First-principles data

Within DFT-PBEsol, CdAs2O6 (P-31m) (under 3 GPa) is found to have an average volume per atom of 11.0 Å³ per atom. As measured, CdAs2O6 (P-31m) at ambient pressure has a volume of 10.91 Å³/atom (293 K, diffraction).
L12 Cu3Au (Pm-3m) was studied in DFT-PBE, where its average volume per atom equals 13.7 Å³ per atom. In experiments on it, the volume is 13.08 Å³/atom (diffraction).
Within DFT-PBEsol, half-Heusler PtHfGe ((110) biaxial strain, ε = +2%) is found to have an average volume per atom of 19.5 Å³ per atom.
ZnKSb (P-6m2) ((0001) biaxial strain, ε = +4.5%) was studied in PET-MAD-S 1.6 (machine-learned potential), where its average volume per atom equals 33.8 Å³ per atom. In experiments on unstrained ZnKSb (P63/mmc), the volume is 31.24 Å³/atom (diffraction).